First-principles data

(101)-oriented Pd21Ge8 surface (I41/a) by r2SCAN -> work function 4.67 eV
Bi4Ta2O11 (P-1), gap: HSE06, wavelength: 589, thickness: 500 by r2SCAN with independent particles and HSE06's gap -> spread of the onset of absorption between polarisations 0.11 eV, absorption coefficient at 589 nm 0.00 per μm, limiting solar efficiency of a film 500 nm thick 0.0 %, electronic permittivity by independent particles 5.35, Abbe number 21.2
tetragonal SrC2 (I4/mmm) by HSE06 -> volume 19.1 Å³/atom [expt.: volume = 19.09 Å³/atom (diffraction)]
Cu2O (Pn-3m) by an optimally tuned hybrid (PBE-based, with a spin-orbit correction) -> calculated excess of the least direct gap over the band gap, by the optimally tuned hybrid 0.00 eV
Ga4Te (I4/m) by r2SCAN+rVV10 -> formation energy 0.17 eV/atom
Y6BeSe5 (C2/m) by r2SCAN -> plasma energy in r2SCAN 3.45 eV, resistivity at 300 K of a square wire 8 nm wide in r2SCAN 57.7 μΩ cm, phonon-limited resistivity at 77 K by Ziman's formula 4.89 μΩ cm, Drude lifetime of the electrons at 300 K in r2SCAN 13.4 fs, rise of the phonon-limited resistivity with temperature at 300 K in r2SCAN 0.371 % per K, ratio of the highest to the lowest resistivity by direction in r2SCAN 1.10
V2InC (P63/mmc) by r2SCAN -> phonon-limited resistivity at 300 K along the best direction 23.63 μΩ cm
La3ScO6 (Ia-3), temperature: 300 by r2SCAN -> lattice thermal conductivity in its best direction at 300 K by the Boltzmann equation in r2SCAN 2.64 W/(m K), mean lattice thermal conductivity with one isotope of each element at 300 K by the Boltzmann equation in r2SCAN 2.66 W/(m K), share of the heat-carrying phonons' scattering that is by four-phonon collisions at 300 K by the Boltzmann equation in r2SCAN 3.7 %, free path beyond which half of the heat is carried at 300 K by the Boltzmann equation in r2SCAN 29.9 nm, lattice thermal conductivity along a at 300 K by the Boltzmann equation in r2SCAN 2.64 W/(m K), lattice thermal conductivity along b at 300 K by the Boltzmann equation in r2SCAN 2.64 W/(m K)
Pt2B (P63/mmc) by r2SCAN, from the Fermi surface -> mean plasma frequency 6.01 eV
MnFeGa2 (I4/mmm) by r2SCAN -> volume 13.4 Å³/atom
IrP2 (P21/c) by r2SCAN+U+rVV10 -> shear modulus 145 GPa, Young's modulus 356 GPa
Ag3SbO4 (C2221) by HSE06 -> calculated band gap 1.08 eV
Ga4GeAs2Te (I-42m) by HSE06 -> calculated least direct gap 1.00 eV
Na3TlO2 (Pnma) by r2SCAN -> lattice thermal conductivity along a at 300 K by the Boltzmann equation in r2SCAN 2.81 W/(m K), lattice thermal conductivity along b at 300 K by the Boltzmann equation in r2SCAN 3.49 W/(m K), lattice thermal conductivity along c at 300 K by the Boltzmann equation in r2SCAN 2.68 W/(m K), free path beyond which half of the heat is carried at 300 K by the Boltzmann equation in r2SCAN 42.2 nm, mean lattice thermal conductivity with one isotope of each element at 300 K by the Boltzmann equation in r2SCAN 3.00 W/(m K), share of the heat-carrying phonons' scattering that is by four-phonon collisions at 300 K by the Boltzmann equation in r2SCAN 6.3 %
CsScMo2O8 (P-3m1) by r2SCAN -> bulk modulus 30 GPa
(321)-oriented Tb5Tl3 surface (I4/mcm) by r2SCAN -> surface energy 1.09 J/m2
(111)-oriented Hf7TiO16 surface (P-1) by r2SCAN -> ionization potential 6.86 eV
Sc4Sb3Te (Cmmm) by r2SCAN+rVV10, for the best-conducting or the mean polarisation (remark: above a zero of ε1 at 0.80 eV that is too damped to count) -> energy of the lowest plasmon for the best-conducting or the mean polarisation 15.99 eV
Cu2ZnSiS4 (Pmn21) by HSE06 with independent particles, at long wavelengths -> long-wave birefringence by independent particles on HSE06's bands 0.057, long-wave refractive index by independent particles on HSE06's bands 2.40
Cu11Mn13O32 (C2/m) by Boltzmann equation in r2SCAN+U (remark: without scattering by electrons or spins) -> mean lattice thermal conductivity in r2SCAN+U at 300 K in grains of 50 nm 3.0 W/(m K)
Pd2Se3 (Pbcn), (211) surface by r2SCAN+rVV10 (remark: perhaps lowered by a distortion) -> surface energy 0.74 J/m2
Ti4Ga5Al (P4/m), spin-orbit: if heavy by phonons alone in r2SCAN, at 300 K -> phonon-limited resistivity at 300 K in r2SCAN, with any correction for spin-orbit coupling 26.62 μΩ cm, mean free path of electrons at 300 K in r2SCAN, with any correction for spin-orbit coupling 6.0 nm
HfTiN (Cmmm) by r2SCAN -> resistivity at 300 K 30.9 μΩ cm
Li3TaO4 (P2/c) by HSE06 -> calculated least direct gap 6.32 eV, calculated band gap with spin-orbit coupling 6.20 eV [expt.: Li3TaO4 (alloy, Fm-3m): smallest direct gap = 4.95 eV (diffuse reflectance), band gap = 4.65 eV]